{"formula": "Cu", "sg": "Fm-3m", "case": "(7 7 -1)-oriented surface, stepped surface with (110) terraces, unreconstructed", "xc": "GGA-PBEsol", "remark": "not checked against measurements", "E_vac − EF [eV]": 4.5}
{"formula": "NiAl (100)", "sg": "Pm-3m", "case": "17.2 Å thick slab, stepped cut, 2.86 × 5.72 Å surface cell", "xc": "r2SCAN meta-GGA", "remark": "r2SCAN probably overstates the clean faces' magnetism", "E_vac − EF [eV]": 4.1, "experiment": "NiAl (Pm-3m): work function 4.8 eV (single crystal, (110) face)"}
{"formula": "NbAl3", "sg": "I4/mmm", "case": "(101) surface, outer planes as cut: Nb/Al/Al/Al at depths of 0.0/0.9/1.8/2.6 Å, axes: 3.8 × 3.8 × 8.6 Å", "xc": "r2SCAN+rVV10//rev-vdW-DF2", "remark": "not checked against measurements", "E_vac − EF [eV]": 3.3}
{"formula": "Al(111) with Zn in a quarter of its top layer", "xc": "GGA-PBEsol", "remark": "the added element's arrangement is assumed", "E_vac − EF [eV]": 4.0}
{"formula": "Ru (10-10)", "sg": "P63/mmc", "case": "unreconstructed, terrace cut so that the smaller interplanar distance is outermost", "xc": "GGA-PBEsol", "remark": "not checked against measurements", "E_vac − EF [eV]": 4.9, "experiment": "Ru (hcp, P63/mmc): work function 5.14 eV (single crystal, (10-10) face)"}
{"formula": "Fe", "sg": "Im-3m", "case": "(110) cleavage with Cu replacing Fe atoms at the fracture plane, Γ_Cu = 4.55 nm⁻² (1 per 4 primitive 2D cells), cell charge q = 0, cut between atomic planes spaced by 1.97 Å, post-cleavage state with Cu on the geometry-optimized surface", "xc": "GGA-PBEsol", "E_vac − EF (of the face with Cu) [eV]": 4.9}
{"formula": "PtSi", "sg": "Pnma", "case": "(101) surface, outer planes as cut: Si/Si/Si/Si at depths of 0.0/0.7/1.5/2.2 Å, axes: 5.7 × 3.6 × 6.0 Å", "xc": "optB88-vdW//rev-vdW-DF2", "remark": "not checked against measurements", "E_vac − EF [eV]": 5.0, "experiment": "PtSi (Pnma): work function 4.97 eV"}
{"formula": "CoSi2 (375)", "case": "fluorite structure, unreconstructed, stoichiometric, vicinal to (111), terraces terminated by a complete Si-Co-Si trilayer, second most stable edge termination in PBEsol at mid-range chemical potentials, lowest-coordinated atom 5-fold Si", "xc": "GGA-PBEsol", "remark": "not checked against measurements", "E_vac − EF [eV]": 4.9}
{"formula": "Ir (132)", "sg": "Fm-3m", "case": "stepped surface with (111) terraces, unreconstructed", "xc": "r2SCAN+rVV10 on rescaled PBEsol geometries", "remark": "not checked against measurements", "E_vac − EF [eV]": 5.2, "experiment": "Ir (A1 (fcc), Fm-3m): work function 5.03 eV (thermionic emission)"}
{"formula": "Ta-doped W(110) with 0.25 ML Ta substituted in the surface layer", "xc": "RPBE", "remark": "the added element's arrangement is assumed", "E_vac − EF [eV]": 4.6}
{"formula": "Ni2Si (102)", "sg": "Pnma", "case": "outer planes as cut: Si/Si/Si/Ni at depths of 0.0/0.1/0.2/0.4 Å, axes: 5.0 × 3.7 × 7.0 Å", "xc": "rev-vdW-DF2", "remark": "not checked against measurements", "E_vac − EF [eV]": 4.9, "experiment": "Ni2Si (Pnma): work function 4.94 eV"}
{"formula": "Mo", "sg": "Im-3m", "case": "(6 5 -1)-oriented surface, stepped surface with (110) terraces, unreconstructed", "xc": "r2SCAN+rVV10 on rescaled PBEsol geometries", "remark": "not checked against measurements", "E_vac − EF [eV]": 4.5}